| crystal | symmetry | case | measured | method | remark | result |
|---|---|---|---|---|---|---|
| MoRu | R-3m | on the lattice of MoAg | unstrained Mo0.5Ru0.5 (alloy): band gap 0 eV (a metal, no gap) | HSE06 | - | theoretical band gap 0.00 eV |
| Au5NiP | P4/mmm, no. 123 | - | - | PBEsol | - | bulk modulus 148 GPa |
| Cd4ZnS3Te2 | Cm, no. 8 | - | - | MACE-MPA-0 (machine-learned potential) | without LO-TO splitting | top optical phonon 257 cm⁻¹ |
| In2Hf2O7 | C2/m, no. 12 | - | - | PBEsol | - | mean electron mass 0.46 electron masses |
| Sr2RhZn | R3m, no. 160 | - | - | SevenNet-l3i5 (machine-learned potential) | - | bulk modulus 17 GPa |
| BaMg6Ag4 | P-6m2, no. 187 | - | - | PBEsol | - | volume 22.2 Å³ per atom |
| AgGe2Te3 | C2/c, no. 15 | (010) biaxial strain, ε = +1% | - | CHGNet 0.3.0 (machine-learned potential) | - | volume 26.7 Å³ per atom |
| YSc2Pd3 | P4/mmm, no. 123 | - | - | AM05 | - | density of states within about 0.2 eV of the Fermi level 0.688 states/eV per atom |
| CoAgAl5 | R3m | - | - | MVS | - | density of states within about 0.2 eV of the Fermi level 0.372 states/eV per atom; spin polarisation near the Fermi level -28.03 %; largest spin moment on one atom 1.118 μB |
| PdIn5 | P4/mmm, no. 123 | - | - | HSE06 | - | lowest optical phonon at the zone centre (negative if imaginary) 57.94 cm⁻¹ |
| Pb4SnSeTe4 | I4/mmm | - | - | GFN1-xTB (tight binding) | - | lowest optical phonon at the zone centre (negative if imaginary) -69.11 cm⁻¹ |
| CaPb2Br6 | R-3m | - | - | rVV10 | - | hole mass (harmonic mean over directions) 0.805 m_e; shear modulus (Hill average) 8.16 GPa; Young's modulus (Hill average) 21.35 GPa; elastic constant C11 34.83 GPa; elastic constant C12 12.85 GPa |
| HfV2Se6 | C2/m, no. 12 | constrained to the HfPt2Se6 lattice | - | rev-vdW-DF2 | - | theoretical band gap 0.00 eV |
| ZrCoGa5 | P4/mmm | on the lattice of LuCoGa5 | - | PBEsol | - | density of states within about 0.2 eV of the Fermi level 0.394 states/eV per atom |
| Ag2CuIn | P4/mmm, no. 123 | - | - | SCAN | - | density of states within about 0.2 eV of the Fermi level 0.281 states/eV per atom |
| Ag3TeS3F | R3m, no. 160 | - | - | SevenNet-l3i5 (machine-learned potential) | - | lowest optical phonon at the zone centre (negative if imaginary) 29.16 cm⁻¹ |
| NaCu2LaP2 | P-3m1, no. 164 | - | - | vdW-DF2 | - | density of states within about 0.2 eV of the Fermi level 0.080 states/eV per atom |
| TiAu4 | I4/m, no. 87 | [100] axis strained uniaxially by +0.5% | - | PET-OMAD-S (machine-learned potential) | - | volume 16.5 Å³ per atom |
| RhNiPt2Al4 | Imm2, no. 44 | - | - | HSE06 | - | density of states within about 0.4 eV of the Fermi level 0.314 states/eV per atom |
| Hf4Se7Te | P3m1 | - | - | rVV10 | - | energy of formation -1.21 eV per atom |
| CaCoF5 | C2/m, no. 12 | - | - | r2SCAN | - | volume 14.5 Å³ per atom |
| CoAg | P21/m | - | - | r2SCAN | - | volume 14.4 Å³ per atom |
| Mn2Fe3Al | P4/mmm, no. 123 | - | - | PET-OMat-S (machine-learned potential) | - | elastic constant C44 144.8 GPa; Poisson's ratio (Hill average) 0.287; longitudinal speed of sound in a polycrystal 6.769 km/s; transverse speed of sound in a polycrystal 3.698 km/s; elastic Debye temperature 547.5 K |
| RbScS2 | P63/mmc | - | RbScS2 (R-3m): volume 23.98 Å³/atom (293 K, diffraction) | MACE-MPA-0 (machine-learned potential) | - | volume 24.7 Å³ per atom |
| C3S8 | P-1, no. 2 | - | - | rVV10 | without LO-TO splitting | top optical phonon 1392 cm⁻¹ |
| Sn2Pb13Si | P3m1, no. 156 | - | - | HSE06 | doubtful: it includes the strain energy of another functional's geometry | energy of formation 0.28 eV per atom |
| ScPS2Se2 | P1, no. 1 | - | - | PBEsol | without LO-TO splitting | top optical phonon 554 cm⁻¹ |
| LaFe2C2 | I4/mmm, no. 139 | - | - | PBEsol | - | energy of formation -0.33 eV per atom |
| Mn2CoGe | F-43m, no. 216 | at 4 GPa | - | LDA | - | volume 10.7 Å³ per atom |
| TaOBr3 | Aem2, no. 39 | - | - | r2SCAN+D3(BJ) | - | density 4.446 g/cm³; mean distance to the nearest neighbour 2.196 Å; lattice constant a 8.363 Å; lattice constant b 14.02 Å; lattice constant c 5.565 Å; mean distance from the Ta site to its first shell of neighbours 1.809 Å |
| NiFe2TiO6 | R3 | - | - | rigid-ion Morse (force field) | - | elastic constant C44 103.7 GPa; Poisson's ratio (Hill average) 0.285; longitudinal speed of sound in a polycrystal 8.180 km/s; transverse speed of sound in a polycrystal 4.483 km/s; elastic Debye temperature 693.0 K |
| SrZrP2O8 | P-3m1, no. 164 | - | - | BEEF-vdW | - | mean electron mass 0.90 electron masses |